Calculated properties

At the PBE level, HfWN2 (space group P-6m2, No. 187) shows a density of states within about 0.2 eV of the Fermi level of 0.177 states/eV per atom and a mean Fermi velocity of 2.659 10⁵ m/s. At the r2SCAN level, HfTiN2 (space group Pmmn) (+0.75% biaxial strain in the (001) plane) shows a density of states within about 0.2 eV of the Fermi level of 0.366 states/eV per atom. At the r2SCAN+D3(BJ) level, In2PSb (space group R3m, No. 160) (at p = 8 GPa) shows a density of states within about 0.2 eV of the Fermi level of 0.017 states/eV per atom. At the r2SCAN level, B2 YZn shows a density of states within about 0.2 eV of the Fermi level of 0.898 states/eV per atom and a mean Fermi velocity of 3.891 10⁵ m/s. At the revTPSS level, K2TiMoO6 (space group P4/mmm, No. 123) (with the lattice vectors of K2ZrMoO6) shows a density of states within about 0.2 eV of the Fermi level of 0.099 states/eV per atom. According to r2SCAN, Pb2FeTaO6 (space group P4/mmm, No. 123) (biaxial ε_∥ = +1.6%, (001) plane) (remark: not the ground state) has a density of states within about 0.2 eV of the Fermi level of 0.053 states/eV per atom, a spin polarisation near the Fermi level of -32.56 % and a largest spin moment on one atom of 3.931 μB. As measured, unstrained Pb2FeTaO6 (alloy, R3m) has an ordered moment of 3.08 μB (for Fe, 10 K, neutron powder diffraction). According to LDA, GaAlNSb (space group P3m1, No. 156) has a density of states within about 0.2 eV of the Fermi level of 0.349 states/eV per atom. At the PBEsol level, a 2D slab of Mn2P2S3Te3 shows a density of states within about 0.2 eV of the Fermi level of 0.381 states/eV per atom, a spin polarisation near the Fermi level of 47.63 % and a largest spin moment on one atom of 3.780 μB. According to rev-vdW-DF2, CsCl-type RuAl (biaxial ε_∥ = -1%, (111) plane) has a density of states within about 0.2 eV of the Fermi level of 0.786 states/eV per atom, a mean Fermi velocity of 5.598 10⁵ m/s, an energy relative to the unstrained cell of 3.462 meV/atom and a mean in-plane stress, positive in tension of -4.238 GPa. At the PBE level, TaPtSi2 (space group P4/mmm, No. 123) shows a density of states within about 0.2 eV of the Fermi level of 0.512 states/eV per atom and a mean Fermi velocity of 5.434 10⁵ m/s. According to PBEsol, IrCo5 (space group Cmmm, No. 65) (-1% strain applied along the [100] axis) has a density of states within about 0.2 eV of the Fermi level of 1.434 states/eV per atom, a spin polarisation near the Fermi level of -28.55 %, a largest spin moment on one atom of 1.523 μB, an energy relative to the unstrained cell of 0.638 meV/atom and a uniaxial stress, positive in tension of -1.879 GPa. At the AM05 level, Au2Ge (space group P63/mmc, No. 194) shows a density of states within about 0.2 eV of the Fermi level of 0.283 states/eV per atom. At the r2SCAN level, FeCoB (space group Fmmm, No. 69) shows a density of states within about 0.2 eV of the Fermi level of 0.518 states/eV per atom, a spin polarisation near the Fermi level of -58.06 % and a largest spin moment on one atom of 2.443 μB. According to PBE, NbVO4 (space group Cmmm, No. 65) has a density of states within about 0.2 eV of the Fermi level of 0.557 states/eV per atom, a spin polarisation near the Fermi level of 84.43 % and a largest spin moment on one atom of 1.597 μB. At the MS2 level, fluorite-type AuGa2 shows a density of states within about 0.2 eV of the Fermi level of 0.292 states/eV per atom and a mean Fermi velocity of 11.48 10⁵ m/s. At the LDA level, theta-Al2Cu (space group I4/mcm, No. 140) (at p = 3 GPa) shows a density of states within about 0.2 eV of the Fermi level of 0.332 states/eV per atom. According to r2SCAN, alpha-WP2 (at p = 1.5 GPa) has a density of states within about 0.2 eV of the Fermi level of 0.262 states/eV per atom. According to PBEsol, D022 NbAl3 has a density of states within about 0.2 eV of the Fermi level of 0.134 states/eV per atom. According to MS2, MoHfCN (space group P4/mmm, No. 123) has a density of states within about 0.2 eV of the Fermi level of 0.606 states/eV per atom and a mean Fermi velocity of 5.162 10⁵ m/s. At the PBEsol level, NiFe (space group P4mm, No. 99) (biaxial ε_∥ = -0.5%, (001) plane) shows a density of states within about 0.2 eV of the Fermi level of 0.754 states/eV per atom, a spin polarisation near the Fermi level of -48.45 % and a largest spin moment on one atom of 2.679 μB. Measurements on unstrained NiFe (alloy, Fm-3m) find an ordered moment of 2.6 μB (for Fe, neutron diffuse scattering). According to PBEsol, WMoN (space group I41md) (+1% uniaxial strain along [110]) has a density of states within about 0.2 eV of the Fermi level of 0.616 states/eV per atom, an energy relative to the unstrained cell of 1.434 meV/atom and a uniaxial stress, positive in tension of 4.069 GPa. According to rSCAN, ZrTa2 (space group I4/mmm, No. 139) (+3% strain applied along the [001] axis) has a density of states within about 0.2 eV of the Fermi level of 1.216 states/eV per atom. At the PBE level, cubic Mn3Ga (space group Fm-3m, No. 225) (biaxial ε_∥ = +0.5%, (001) plane) (remark: not the ground state; doubtful) shows a density of states within about 0.2 eV of the Fermi level of 1.060 states/eV per atom and a spin polarisation near the Fermi level of -28.60 %. According to PBEsol, ZnHfH6 (space group R-3m, No. 166) (at p = 20 GPa) has a density of states within about 0.2 eV of the Fermi level of 0.085 states/eV per atom.